Simulation summary

- (112̄2)-oriented Mn₄FeGe₃ surface (P3̄1m, trigonal): r2SCAN work function 4.32 eV
- (101)-oriented C16 CuAl₂ surface: r2SCAN work function 4.62 eV
- (310)-oriented Fe₃Co₇ surface (C2/m, monoclinic): r2SCAN work function 4.46 eV
- (101̄0)-oriented Ti₃V₂Ge₃ surface (P6₃/mcm, hexagonal): PBEsol work function 4.84 eV
- L12 Cu3Au (Pm-3m), (221) surface: r2SCAN work function 4.70 eV
- (101̄3)-oriented TbAl₂Ge₂ surface (P3̄m1, trigonal): r2SCAN work function 4.13 eV
- (102)-oriented Pr₂InH₂ surface (I4/mmm, tetragonal): r2SCAN work function 3.23 eV
- (211)-oriented CsCl-type MnNi surface: r2SCAN work function 4.23 eV
- Hf3NiC (Cmcm), (010) surface, no spin: r2SCAN work function 3.89 eV
- (112)-oriented YTaN₂ surface (Pnma, orthorhombic): r2SCAN work function 3.58 eV
- Fe5SiB2 (I4/mcm), (001) surface: r2SCAN work function 4.69 eV
- (103)-oriented GdCuAs₂ surface (P4/nmm, tetragonal): r2SCAN work function 4.04 eV
- (001)-oriented Hf₅BN₄ surface (I4/m, tetragonal): r2SCAN work function 2.60 eV
- (0001)-oriented Sc₅Ge₃ surface (P6₃/mcm, hexagonal): r2SCAN work function 2.63 eV
- FeSi2 (Cmce), (101) surface, no spin: r2SCAN work function 4.91 eV; vs experimental value: FeSi2 (Cmce): work function 4.7 eV (film, ultraviolet photoelectron spectroscopy)
- Ni3FeSe4 (P-43m), (110) surface: r2SCAN work function 5.23 eV